Computed values

According to HSE06, SnZnPb₂Te₄ (space group P4mm) has a formation enthalpy of -0.32 eV atom⁻¹. At the PBEsol level, SrBa₂H₃O₃Br₃ (space group R3) (-1% strain applied along the [11-20] axis) shows a strain energy of 0.230 meV per atom and a uniaxial stress (tension positive) of -0.356 GPa. At the r2SCAN+D3(BJ) level, γ-gallium monoselenide (-2% strain applied along the [1-100] axis) (remark: without LO-TO splitting) shows a highest phonon wavenumber at q = 0 (without LO–TO splitting) of 313 cm-1. In experiments on unstrained GaSe (γ, R3m), the highest zone-centre phonon is 307.4 cm⁻¹ (single crystal, 298 K, A1 mode, Raman scattering). According to r2SCAN+SOC, Zn₃VNb₂Ti₆ (space group Cmmm) ((001) biaxial strain, ε = -1.2%) has a V/N of 15.9 A^3/atom. According to PBEsol, Nb3VAu3 (space group P-6m2) (remark: not the ground state) has a D(E) averaged from about 0.4 eV below to about 0.4 eV above EF of 1.038 states/eV per atom, a spin polarization near EF of 6.41 % and a largest on-site spin moment of 1.333 μ_B. At the rVV10 level, LiS₈ (space group P-1) (pressure: 6 GPa) shows an a-axis length of 4.925 angstrom, a unit cell dimension b of 6.178 angstrom, a c lattice constant of 5.975 angstrom, a crystal density of 2.639 g cm⁻³, a nearest-neighbor distance averaged over all atoms of 1.967 angstrom and a minimum first-shell distance around S of 1.908 angstrom. According to r2SCAN+SOC, Ga₂ScLa (space group P4/mmm) (+0.5% strain applied along the [001] axis) has a V/N of 22.5 A^3/atom. According to SG4, Hf₄GeSi (space group I422) has a V/N of 18.5 A^3/atom. At the DD-r2SCANH level, W₂V₂O₁₁ (space group R-3m) (at the lattice parameters of Ta₂W₂O₁₁) shows a theoretical smallest valence-to-conduction band gap at the same k-point of 1.938 eV. According to LDA, Ge3As4 (space group Fd-3m) has a V/N of 21.5 A^3/atom. At the r²SCAN level, CdScNaH₆ (space group P-6) shows a lowest zone-centre optic mode frequency (negative when imaginary) of 37.39 cm-1. At the PET-MAD-S 1.6+D3(BJ) (machine-learned potential) level, SrBaS₂O₈ (space group R-3) (pressure: 5 GPa) shows a V/N of 13.2 A^3/atom. According to r²SCAN, PtLaGe₃ (space group I4mm) has a lowest zone-centre optic mode frequency (negative when imaginary) of 77.40 cm-1. At the AM05 level, Ti4Se5 (space group I4/m) (remark: doubtful: it includes the strain energy of another functional's geometry) shows a formation enthalpy of -1.07 eV atom⁻¹. According to SevenNet-l3i5 (machine-learned potential), AlInAu₂S₂Se₂ (space group C2) ((010) biaxial strain, ε = -3%) has a V/N of 24.9 A^3/atom. According to PBEsol, Ga₃AlPBiAs₂ (space group Pm) has a V/N of 24.0 A^3/atom. At the LDA level, InAg₂Ca (space group P4/mmm) shows a theoretical E_gap of 0.00 eV. According to HSE06+BSE, BaGeAs2O8 (space group C2/m) has a ground-state direct-exciton binding energy of 0.757 eV, an E_opt (first bright exciton) of 4.393 eV and a 589 nm refractive index with excitonic contributions included of 1.869. At the PBEsol level, AgIrHfSc (space group F-43m) shows a bulk modulus B0 of 156 GPa. According to r2SCAN+D3(BJ), GaIn₅Se₃S₃ (space group P3m1) has a lowest zone-centre optic mode frequency (negative when imaginary) of 15.54 cm-1. At the PBEsol+D3(BJ) level, H₂GaCl₅ (space group P1) shows a theoretical E_gap of 3.94 eV. According to HISS, HgTlFCl₂ (space group P2₁/m) has a theoretical smallest valence-to-conduction band gap at the same k-point of 4.081 eV. At the HSE12 level, MgTiZn2 (space group Fm-3m) shows a theoretical E_gap of 0.00 eV. At the HLE17 level, Ga₂SeTe₂ (space group Imm2) (pressure: 2 GPa) shows a theoretical E_gap of 1.47 eV. Experimentally, Ga2SeTe2 (defect zincblende with ordered vacancy planes, F-43m) at ambient pressure has a band gap of 1.22 eV (optical transmission and reflectance).